CdZn<sub>4</sub>S<sub>2</sub>Se<sub>3</sub> [Imm2, No. 44]
functional: DFT-HSE06
effective mass of electrons: 0.15 mₑ

tripotassium hexafluorogallate [I4/m, No. 87]
functional: DFT-HSE06
atomic volume: 17 A^3/atom
experiment: K3GaF6 (Fm-3m): volume = 16.26 Å³/atom (diffraction)

InGe<sub>2</sub>Te<sub>3</sub> [Immm, No. 71], -1.5% (001) biaxial strain
functional: rMS-RPBEl
calculated E<sub>gap</sub>: 0.0 eV

Pt<sub>3</sub>Pd<sub>7</sub> intermetallic [Amm2, No. 38]
functional: DFT-PBEsol
mean density of states in a window of roughly ±0.2 eV centred on E<sub>F</sub>: 1.919 states/eV per atom